DFT results

SevenNet-l3i5 (machine-learned potential) predicts that orthorhombic Ru10 Ta1 Ti1 [Imm2, no. 44] has a transverse speed of sound in a polycrystal of 1.987 km/s and an elastic Debye temperature of 276.1 K.
GGA-PBEsol gives monoclinic Mg3 S2 Se1 Te3 Zn3 [Cm, no. 8] a transverse speed of sound in a polycrystal of 2.036 km/s, an elastic Debye temperature of 230.0 K and a hole mass (harmonic mean over directions) of 0.500 m_e.
GGA-PBEsol gives tetragonal Al1 Co1 Mn1 [P4/nmm, no. 129] a transverse speed of sound in a polycrystal of 4.189 km/s and an elastic Debye temperature of 618.2 K.
r²SCAN predicts that Fe6InSi [P4/mmm] (remark: doubtful: it relaxed to a cell whose proportions differ from the given one's by over 8%) has a transverse speed of sound in a polycrystal of 2.567 km/s and an elastic Debye temperature of 368.9 K.
HSE predicts that tetragonal Ca1 Mn1 Pt1 Si2 [I-4m2, no. 119] has a transverse speed of sound in a polycrystal of 2.942 km/s and an elastic Debye temperature of 374.7 K.
GGA-PBEsol gives orthorhombic Ga2 In3 Sb3 Te3 [Pmm2, no. 25] a transverse speed of sound in a polycrystal of 1.665 km/s and an elastic Debye temperature of 171.4 K.
GGA-PBEsol predicts that triclinic Ga4 S1 Se2 Te3 [P1, no. 1] has a transverse speed of sound in a polycrystal of 1.889 km/s and an elastic Debye temperature of 207.1 K.
BEEF-vdW predicts that Sc3CoIn2 [P4/mmm] has a transverse speed of sound in a polycrystal of 2.635 km/s and an elastic Debye temperature of 319.6 K.
PET-MAD-S 1.6 (machine-learned potential) gives Zn4Te3Se [P-43m] a transverse speed of sound in a polycrystal of 2.118 km/s and an elastic Debye temperature of 234.3 K.
GGA-PBEsol predicts that BaSnS2 [P21/m] has a transverse speed of sound in a polycrystal of 1.796 km/s and an elastic Debye temperature of 196.3 K. Experimentally, BaSnS2 (monoclinic, P21/c) has a Debye temperature of 198 K (powder, calorimetric, heat capacity).
PET-OMAD-S (machine-learned potential) predicts that cubic Ag1 Cu3 Mg4 Sb4 [P-43m, no. 215] has a transverse speed of sound in a polycrystal of 2.296 km/s and an elastic Debye temperature of 279.8 K.
SevenNet-0 (machine-learned potential) gives tetragonal Mn3 V8 W1 [P-4m2, no. 115] a transverse speed of sound in a polycrystal of 2.482 km/s and an elastic Debye temperature of 351.1 K.
GGA-PBEsol gives tetragonal Ag1 Ni5 [P4/mmm, no. 123] a transverse speed of sound in a polycrystal of 2.888 km/s and an elastic Debye temperature of 427.2 K.
GGA-PBEsol predicts that orthorhombic Cd2 Mg1 S6 Zn3 [Pmm2, no. 25] has a transverse speed of sound in a polycrystal of 2.425 km/s and an elastic Debye temperature of 291.8 K.
GGA-PBEsol gives trigonal Al5 As3 In1 Sb3 [P3m1, no. 156] a transverse speed of sound in a polycrystal of 2.682 km/s and an elastic Debye temperature of 297.0 K.
PET-MAD-S 1.6 (machine-learned potential) predicts that orthorhombic Cl4 F4 K1 Rb3 [Amm2, no. 38] has a transverse speed of sound in a polycrystal of 1.671 km/s and an elastic Debye temperature of 193.6 K.
PET-OMat-S (machine-learned potential) predicts that orthorhombic Co3 Hf2 In3 Ir3 Lu1 [Imm2, no. 44] (remark: not the ground state) has a transverse speed of sound in a polycrystal of 2.075 km/s and an elastic Debye temperature of 271.2 K.
CAM-B3LYP predicts that ZnCdHg2S4 [I-4] has a transverse speed of sound in a polycrystal of 2.006 km/s and an elastic Debye temperature of 231.3 K.
PET-OMat-S (machine-learned potential) predicts that Li2PbGeSe3S [Cm] has a transverse speed of sound in a polycrystal of 1.849 km/s and an elastic Debye temperature of 210.6 K.
r²SCAN gives Ge2Si3 [Imma] a transverse speed of sound in a polycrystal of 4.218 km/s and an elastic Debye temperature of 501.8 K.
GGA-PBEsol predicts that monoclinic Cd1 Se3 Te1 Zn3 [Cm, no. 8] has a transverse speed of sound in a polycrystal of 1.986 km/s and an elastic Debye temperature of 226.2 K.
PET-OMat-S (machine-learned potential) gives orthorhombic Ir3 Li3 Si1 Sn2 Ti3 [Imm2, no. 44] a transverse speed of sound in a polycrystal of 2.771 km/s and an elastic Debye temperature of 373.3 K.
PET-OMat-S (machine-learned potential) predicts that Sc6Co4NiPd [I4/mmm] has a transverse speed of sound in a polycrystal of 2.748 km/s and an elastic Debye temperature of 364.6 K.
Stillinger-Weber (force field) gives monoclinic Cd4 Hg2 S1 Se4 Te1 [Cm, no. 8] a transverse speed of sound in a polycrystal of 1.991 km/s and an elastic Debye temperature of 217.1 K.